Computed values

ordered MoS<sub>1.5</sub>Se<sub>0.5</sub> (P3m1)
functional: GFN1-xTB (tight binding)
remark: doubtful: it relaxed to a cell whose proportions differ from the given one's by over 8%
compression modulus: 50 GPa

tetragonal SrC2 (I4/mmm)
functional: GW (G0W0@PBE)
calculated band gap: 3.53 eV

PdAuSn8 (C222), -1.6% biaxial strain in the (010) plane
functional: DFT (PBEsol)
longest Sn bond length in the first coordination shell: 3.038 angstrom
strain along the (010) plane normal: 2.009 %

Ga3SSeTe, free-standing 2D crystal, strained +3% along both in-plane axes
functional: PET-OMat-S (machine-learned potential)
strain energy per atom: 13.94 meV/atom
avg. in-plane σ<sub>2D</sub> (tension > 0): 2.158 N/m

W<sub>5</sub>MoN<sub>6</sub> (Imm2)
functional: PET-OMAD-S (machine-learned potential)
remark: without LO-TO splitting
top zone-centre optical mode: 526 cm^-1

MoRu (P-6m2), at 7.5 gigapascals
functional: rSCAN
DOS within ~0.2 eV of E<sub>F</sub>: 0.819 states/eV per atom
mean carrier speed at the Fermi energy: 5.436 10⁵ m/s

PbZnCdSn2S5 (I4mm)
functional: PET-OMAD-S (machine-learned potential)
mean atomic volume: 21.9 Å³/atom

Nb3Rh (Pm-3n), +1.6% biaxial strain in the (001) plane
functional: DFT (PBEsol)
mean atomic volume: 17.0 Å³/atom
experimental value: unstrained Nb3Rh (Pm-3n): volume 16.73 Å³/atom (diffraction)